Q: What does BLYP give for tetragonal bismuthyl chloride (space group P4/nmm) (remark: it relaxed far from the starting structure)?
A: The ω_max(Γ) with LO-TO splitting is 494 cm⁻¹.

Q: What does vdW-DF-cx give for monoclinic Ca5B3O9F (space group Cm)?
A: The mean atomic volume is 12.5 Å3/atom.
When Ca5B3O9F (Cm) is measured, the volume is 12.59 Å³/atom (diffraction).

Task: estimate the DFT (PBEsol) result for tetragonal zinc tantalate (space group P4_2/mnm).
Answer: high-frequency dielectric constant 5.65

Task: estimate the MS2 result for monoclinic SrLiBO3 (space group P2_1/c).
Answer: a-axis length 6.502 Å, length of lattice vector b 6.675 Å, unit cell dimension c 7.708 Å and unit cell parameter beta 122.97 deg
Experimentally, it has a = 6.476, b = 6.684 Å (diffraction, on the paper's own axes).